HSE predicts that BaAg2S2 (barium silver sulfide) (P-3m1, trigonal) has an energy of formation of -1.02 eV per atom. PET-OMAD-S (machine-learned potential) gives LaRh2SiAs (I4mm) (remark: without LO-TO splitting) a top optical phonon of 338 cm⁻¹. r²SCAN gives GaCuSTe (I2_12_12_1, orthorhombic) an elastic Debye temperature of 284.5 K. DFT-LDA predicts that Ni5Au (P4/mmm) has a net moment of 0.46 μB per atom. In the lab, CaS (Fm-3m) shows a smallest direct gap of 5.3 eV. GGA-PBEsol predicts that CaS (R3m) has a computed smallest direct gap of 3.033 eV. Measurements on Al4SiC4 (P63mc) find a smallest direct gap of 3.2 eV (hexagonal wurtzite-type Al4SiC4, phase modulated spectroscopic ellipsometry). LC-ωPBE gives hexagonal Al4SiC4 a computed smallest direct gap of 7.583 eV. mBEEF predicts that In2B4As3Sb3 (P3m1, trigonal) has a volume of 20.4 Å³ per atom. HSE predicts that YTaAs (yttrium tantalum arsenide) (I4/mmm, tetragonal) has a volume of 20.3 Å³ per atom. In experiments on unstrained BaAg2Sn2 (I4/mmm), the volume is 26.26 Å³/atom (diffraction). r²SCAN predicts that the Ba-Ag-Sn compound BaAg2Sn2 (I4/mmm, tetragonal) ((100) biaxial strain, ε = +1.5%) has a volume of 27.6 Å³ per atom. PET-MAD-S 1.6 (machine-learned potential) gives In2CdZn3P2N8 (P1, triclinic) a lowest optical phonon at the zone centre (negative if imaginary) of 96.16 cm⁻¹. GGA-PBEsol predicts that ZnGeSb (P-3m1) (remark: without LO-TO splitting) has a top optical phonon of 228 cm⁻¹. HISS predicts that AuGaTe2 (gold gallium telluride) (I-42d, tetragonal) (at the lattice parameters of AgGaTe2) has a computed smallest direct gap of 0.525 eV. OFR2 gives LaNiAs (P63/mmc) a density of states within about 0.2 eV of the Fermi level of 0.404 states/eV per atom. r²SCAN gives SrMgSb (strontium magnesium antimonide) (I4/mmm, tetragonal) a volume of 29.7 Å³ per atom. DFT-LDA predicts that Nb6RhNi (Pm-3) has a volume of 16.2 Å³ per atom. GGA-PBEsol gives HfTiNS (P63mc) a density of states within about 0.2 eV of the Fermi level of 0.426 states/eV per atom, a shear modulus (Hill average) of 120.9 GPa, a Young's modulus (Hill average) of 300.2 GPa, an elastic constant C11 of 322.1 GPa, an elastic constant C12 of 103.9 GPa and an elastic constant C13 of 137.1 GPa. rigid-ion Morse (force field) gives CaSnO3 (R-3) (-1% uniaxial strain along [11-20]) (remark: without LO-TO splitting) a top optical phonon of 738 cm⁻¹. GGA-PBEsol predicts that HgSb2 (P-3m1) has a volume of 27.6 Å³ per atom. PBEsol+DMFT gives Ca3VN3 (calcium vanadium nitride) (Cmcm, orthorhombic) a largest lasting moment of a d shell in the paramagnet of 0.000 μB and a largest instantaneous moment of a d shell of 1.517 μB. PET-OMat-S (machine-learned potential) predicts that the Zr-Ti-Fe compound Zr2TiFe3 (R-3m, rhombohedral) has an energy of formation of -0.26 eV per atom. RPA@r²SCAN gives the Sc-Pt-Al compound ScPt3Al2 (P4/mmm, tetragonal) an energy of formation of -1.09 eV per atom. HSE predicts that Zn2LaAs2 (zinc lanthanum arsenide) (P-3m1, trigonal) has a density of states within about 0.2 eV of the Fermi level of 0.307 states/eV per atom. PET-OMAD-S (machine-learned potential) gives ordered Ga0.4Al0.6N (R3m, rhombohedral) (at 6 GPa) a volume of 10.5 Å³ per atom. GGA-PBEsol gives V2PdC (vanadium palladium carbide) (R3m, rhombohedral) an energy of formation of -0.49 eV per atom. r²SCAN+SOC gives AgIrZn2 (I-4m2) a volume of 14.6 Å³ per atom. GGA-PBEsol gives Zn3HgSe2Te2 (R3m, rhombohedral) (under uniaxial strain of +2% in the [1-100] direction) an energy relative to the unstrained cell of 1.704 meV/atom and a uniaxial stress, positive in tension of 1.080 GPa. HSE gives the Cu-Ir compound CuIr3 (Cmmm, orthorhombic) (under uniaxial strain of -1.2% in the [100] direction) a lowest optical phonon at the zone centre (negative if imaginary) of 50.48 cm⁻¹. GGA-PBEsol gives the Li-Zr-Pd-In compound LiZrPdIn (F-43m, cubic) an energy of formation of -0.62 eV per atom. GGA-PBEsol predicts that the Ti-Ni-Cu compound TiNi2Cu (P4/mmm, tetragonal) has a volume of 11.9 Å³ per atom. r²SCAN predicts that AgScAu2Si2 (Amm2) has a lattice constant a of 6.556 Å, a lattice constant b of 4.301 Å, a lattice constant c of 7.474 Å, a density of 9.503 g/cm³, a mean distance to the nearest neighbour of 2.636 Å and a mean distance from Ag to its 14 nearest neighbours of 3.096 Å. GGA-PBEsol predicts that TiCdTeO6 (P312, trigonal) (at the lattice parameters of MgTiTeO6) has a lowest optical phonon at the zone centre (negative if imaginary) of 63.99 cm⁻¹, a mean electronic relative permittivity of 5.061, a long-wavelength refractive index (mean over directions) of 2.250 and a birefringence (extraordinary less ordinary index) of -0.307. SG4 gives the La-Pd-Zn compound La2PdZn2 (C2/m, monoclinic) a volume of 22.0 Å³ per atom.